First-principles data

Crystal, Symmetry, Case, Method, Mean atomic volume [Å³ per atom], observed
Hf2Ta2S5Se3, P3m1, -, r2SCAN+D3(BJ), 21.8, -
Hg2Cd2S2TeSe, P4/mmm, -, PET-MAD-S 1.6 (machine-learned potential), 23.5, -
ZrCrNb2C4, C2/m, -, MACE-MPA-0 (machine-learned potential), 11.2, -
TaC, P-62m, -1% biaxial strain parallel to (10-10), r²SCAN, 12.1, unstrained TaC (Fm-3m): volume 11.04 Å³/atom (diffraction)
tetragonal SrZrO3, -, under an applied pressure of 3 GPa, rigid-ion Morse (force field), 13.9, SrZrO3 (Pnma) at ambient pressure: volume 13.79 Å³/atom (diffraction)
Ni2AuSn4, R-3m, +3.6% biaxial strain in the (11-20) plane, PET-MAD-S 1.6 (machine-learned potential), 20.5, -
CaCuZnGe2, I-4m2, -, PET-OMat-S (machine-learned potential), 18.5, -
NbAl8, I4/mmm, -, GGA-PBEsol, 16.2, -